AlB5N6 (#189), -3% uniaxial strain along [1-100] / PET-OMat-S+D3(BJ) (machine-learned potential) / energy relative to the unstrained cell: 18.23 meV/atom / uniaxial stress, positive in tension: -21.06 GPa
BGdO5Si (#152) / PBE+U / volume: 11 Å³/atom
ordered Sn0.5GeSi1.5N4 (#5), +2% biaxial strain in the (001) plane, other dimensions held / WC / mean electron mass: 0.28 m_e
ordered Cd0.5Zn0.5Ga2O4 (#216), -2.4% uniaxial strain along [110] / DFT-PBEsol / volume: 11 Å³/atom
AlCoZn (#216) / MACE-MPA-0 (machine-learned potential) / shear modulus (Hill average): 23.84 GPa / Young's modulus (Hill average): 66.66 GPa / elastic constant C11: 146.9 GPa / elastic constant C12: 90.47 GPa / elastic constant C44: 21.29 GPa / Poisson's ratio (Hill average): 0.398
PTa (#187), on the lattice of MoP / PET-OMAD-S (machine-learned potential) / bulk modulus: 299 GPa; vs lab value: unstrained PTa (I41md): bulk modulus = 225 GPa (synchrotron XRD in a diamond anvil cell)
Co2O4PdPt (#12), -3% biaxial strain in the (100) plane / DFT-PBEsol / lattice constant a: 12.09 Å / lattice constant b: 2.728 Å / lattice constant c: 4.718 Å / density: 10.41 g/cm³ / mean distance to the nearest neighbour: 1.897 Å / shortest distance from Co to its first shell of neighbours: 1.861 Å
tetragonal O2Zr / GW (G0W0@PBE) / calculated smallest direct gap: 5.686 eV; vs lab value: O2Zr (tetragonal, P42/nmc): smallest direct gap = 5.87 eV (film, nanostructure, 5 nm layers in Al2O3 nanolaminate, Al2O3 absorption subtracted, optical transmission and reflection)